Computed values

1. HfTiGe2O8 in Pm, +0.8% uniaxial strain along [010]: MACE-MPA-0 (machine-learned potential) (remark: doubtful) volume per atom 17.4 Å³/atom
2. β-Mo₂N, +1% axial strain in the [001] direction: CHGNet 0.3.0 (machine-learned potential) volume per atom 12.2 Å³/atom; vs experimental value: unstrained Mo2N (I41/amd): volume = 11.76 Å³/atom (diffraction)
3. 4H-SiC in P6₃mc, (0001) in-plane biaxial strain of +3.6%: Tersoff (force field) volume per atom 11.0 Å³/atom; vs experimental value: unstrained SiC (R3m): volume = 10.35 Å³/atom (diffraction)
4. CdZnSSe in P3m1: r²SCAN volume per atom 23.9 Å³/atom
5. CsCl-type AlFe, (001) in-plane biaxial strain of +2%: MEAM (force field) volume per atom 12.6 Å³/atom; vs experimental value: unstrained AlFe (Pm-3m): volume = 12.32 Å³/atom (diffraction)
6. AlInPSb in Pmm2, -3% axial strain in the [001] direction: DFT-LDA volume per atom 26.1 Å³/atom
7. Sb in Pm3̄m: PET-OMat-S (machine-learned potential) volume per atom 29.6 Å³/atom; vs experimental value: volume = 31.55 Å³/atom (diffraction)
8. V₂TiNbSi₄ in Pmmm, (010) in-plane biaxial strain of -1%: PET-OMat-S (machine-learned potential) volume per atom 14.1 Å³/atom
9. GaBN₂ in P6̄2m, 1 GPa: rev-vdW-DF2 volume per atom 11.2 Å³/atom
10. NbHf₃O₈ in P4̄m2, (110) in-plane biaxial strain of -0.8%: r²SCAN volume per atom 10.7 Å³/atom
11. HfGeSi4N8 in Pm, +2.4% biaxial strain in the (001) plane: GFN1-xTB (tight binding) volume per atom 12.5 Å³/atom
12. HgAs2O6 in P-31m: revPBE volume per atom 12.4 Å³/atom; vs experimental value: volume = 11.28 Å³/atom (293 K, diffraction)
13. TiZrC₂ in P4/mmm: PW91 volume per atom 11.7 Å³/atom
14. InScN₂ in P4/mmm: r²SCAN volume per atom 12.1 Å³/atom
15. rock-salt TaC in Fm3̄m: MS2 volume per atom 11.0 Å³/atom; vs experimental value: volume = 11.04 Å³/atom (diffraction)
16. chalcopyrite MgSiN₂: PW91 volume per atom 10.9 Å³/atom
17. HgSbSe₂ in P3m1: AM05 volume per atom 32.2 Å³/atom
18. PbAu₂ in Fd3̄m, (001) in-plane biaxial strain of +0.8%: r²SCAN (remark: doubtful: the k-mesh, or the interpolation on it, may be too coarse) volume per atom 21.8 Å³/atom; vs experimental value: unstrained PbAu2 (Fd-3m): volume = 20.75 Å³/atom (diffraction)
19. CSiO4 in I41md: SevenNet-l3i5 (machine-learned potential) volume per atom 9.8 Å³/atom
20. Zn₂SnMgO₄ in P4̄2m, -0.8% axial strain in the [001] direction: GGA-PBE volume per atom 14.0 Å³/atom
21. PtPdSi2 in Pmn21, -1.5% uniaxial strain along [010]: PET-MAD-S 1.6 (machine-learned potential) volume per atom 14.8 Å³/atom
22. SnS₂ in I4̄2d: PBE+D3(BJ) volume per atom 26.5 Å³/atom
23. Be₄CdS₅ in R3m: PET-OMAD-S (machine-learned potential) volume per atom 16.0 Å³/atom
24. FeCd13 in C2/m: GGA-PBEsol volume per atom 19.9 Å³/atom